First-principles data

Compound; Symmetry; Case; Functional; Remark; Result; observed
Cs2CaCdBi2; P-4m2; -; DFT (PBEsol); -; "c33 25.56 GPa; c44 5.43 GPa; longitudinal wave speed cL in a polycrystal 2.272 km/s; S-wave velocity of the polycrystalline material 1.254 km/s; Debye temperature from elastic constants 121.9 K"; -
FeBr4; Cmmm; -; DFT-LDA; -; maximum spin magnetic moment on a single atom 1.700 Bohr magnetons; -
WVGe2Si2; Amm2; -; DFT (PBEsol); -; E_f -0.3 eV/atom; -
ZnO; F-43m; +1.5% uniaxial strain along [001]; DFT (PBEsol); without LO-TO splitting; highest phonon wavenumber at q = 0 (without LO–TO splitting) 393 cm-1; ZnO (P63mc): highest zone-centre phonon 552 cm⁻¹ (the silent B1 mode, at 10 K, by inelastic neutron scattering, on a single crystal)